Computed values

* aluminum selenide (Cc, No. 9): r2SCAN heat of formation -1.01 eV per atom [experiment: formation enthalpy -569 kJ/mol (298 K, thermochemical tables)]
* Rh3Sb2 (P-6m2, No. 187): r2SCAN heat of formation -0.40 eV per atom
* IrNdCl (R-3m, No. 166): rev-vdW-DF2 heat of formation -1.46 eV per atom
* Ga2Cu2Te3Se (C2, No. 5): r2SCAN heat of formation -0.39 eV per atom
* CrAgP2Se6 (C2, No. 5): r2SCAN+rVV10 heat of formation -0.35 eV per atom
* gallium bismuthide (P4/nmm, No. 129): r2SCAN+rVV10 heat of formation 0.08 eV per atom
* In31AgP32 (P-43m, No. 215): r2SCAN+rVV10 heat of formation -0.31 eV per atom
* UNa4S5 (I4/m, No. 87): r2SCAN heat of formation -1.45 eV per atom